Within revPBE, SrFe12O19 (P63/mmc) is found to have a m_spin(Fe) of 3.62 Bohr magnetons and a m_spin(O) of 0.41 Bohr magnetons. Within HSEsol, Fe2MnSi (No. 225) is found to have a m_spin(Fe) of 2.49 Bohr magnetons and a m_spin(Mn) of 3.61 Bohr magnetons. Experimentally, Fe2MnSi (Fm-3m) has an ordered moment of 2.3 μB (L2_1 full Heusler, for Mn, neutron diffraction). Within DFT-r2SCAN, Ca2Fe2O5 (Pnma) is found to have a m_spin(Fe) of 3.73 Bohr magnetons. As measured, it has an ordered moment of 4.5 μB (for Fe, 4.2 K). berthierite (FeSb2S4) (No. 62) was studied in MS2, where its m_spin(Fe) equals 0.00 Bohr magnetons. Within revPBE+D3, orthoferrosilite (FeSiO3) (remark: D3 may have made this false; it relaxed far from the starting structure) is found to have a m_spin(Fe) of 3.38 Bohr magnetons. Fe2SiO4 (Pnma) was studied in r2SCAN+D4, where its m_spin(Fe) equals 3.41 Bohr magnetons. When it is measured, the ordered moment is 3.83 μB (fayalite, for Fe, 35 K, M2 site, neutron diffraction). Within vdW-DF3-opt2, γ′-Fe4N is found to have a m_spin(Fe) of 2.95 Bohr magnetons. When it is measured, the ordered moment is 2 μB (perovskite type, for Fe, Fe(f) site). yttrium iron garnet (Y3Fe5O12) was studied in r2SCAN+rVV10, where its m_spin(Fe) equals 3.82 Bohr magnetons. Measurements on Y3Fe5O12 (Ia-3d) find an ordered moment of 3.75 μB (garnet, for Fe, octahedral (a) site, polarized neutron diffraction). FeOCl (No. 59) was studied in LAK, where its m_spin(Fe) equals 3.85 Bohr magnetons. Within revPBE+D3, D03 Fe3Ga (No. 225) is found to have a m_spin(Fe) of 2.41 Bohr magnetons. Experiment gives it an ordered moment of 1.5 μB (for Fe, 298 K, site A). CuAl2-type Fe2B was studied in MS2, where its m_spin(Fe) equals 2.22 Bohr magnetons. In the lab, Fe2B (I4/mcm) shows an ordered moment of 1.9 μB (tetragonal CuAl2-type, for Fe). Within MS2, spinel Fe2GeO4 is found to have a m_spin(Fe) of 0.00 Bohr magnetons. In experiments on it, the ordered moment is 3 μB (for Fe, give or take 0.1, in a non-coplanar order with six propagation vectors, by neutron diffraction, on a single crystal). Within r2SCAN+D3, Fe3Si (Fm-3m) is found to have a m_spin(Fe) of 2.64 Bohr magnetons. Experiment gives it an ordered moment of 2.15 μB (Cu2MnAl type, for Fe, Fe II site). Within HSEsol, BaFeF4 (Cmc21) is found to have a m_spin(Fe) of 3.40 Bohr magnetons. In the lab, it shows an ordered moment of 4.1 μB (for Fe, 4.2 K). Within r2SCAN+D3, cementite (Fe3C) (Pnma) is found to have a m_spin(Fe) of 2.43 Bohr magnetons. Within DFT-PBEsol, Fe2VSn (Fm-3m) is found to have a m_spin(Fe) of 1.23 Bohr magnetons. Within BLYP, B1 FeO is found to have a m_spin(Fe) of 3.36 Bohr magnetons. Experiment gives it an ordered moment of 4.03 μB (for Fe, for the composition Fe₀.₉₉O, at 8 K, by neutron diffraction, on a powder). M-type hexaferrite PbFe12O19 was studied in DFT (LDA), where its m_spin(Fe) equals 2.87 Bohr magnetons and its m_spin(O) equals 0.08 Bohr magnetons. FeGe(OH)6 (No. 1) was studied in DFT (LDA), where its m_spin(Fe) equals 3.35 Bohr magnetons. LuFe2O4 (No. 166) was studied in DFT-PBEsol, where its m_spin(Fe) equals 3.29 Bohr magnetons. Within DFT-HSE06, ilmenite (FeTiO3) is found to have a m_spin(Fe) of 3.43 Bohr magnetons. In experiments on it, the ordered moment is 4 μB (for Fe, approximate, neutron diffraction). hexagonal Fe2P was studied in optB88-vdW, where its m_spin(Fe) equals 2.17 Bohr magnetons. As measured, Fe2P (P-62m) has an ordered moment of 2.2 μB (for Fe, the largest, at the site with five P neighbours, by neutron diffraction). orthorhombic FeSi2 was studied in DFT-HSE06, where its m_spin(Fe) equals 0.00 Bohr magnetons. Within DFT-PBEsol, hexagonal FeGe is found to have a m_spin(Fe) of 1.39 Bohr magnetons. Experimentally, it has an ordered moment of 1.7 μB (hexagonal, for Fe, neutron diffraction).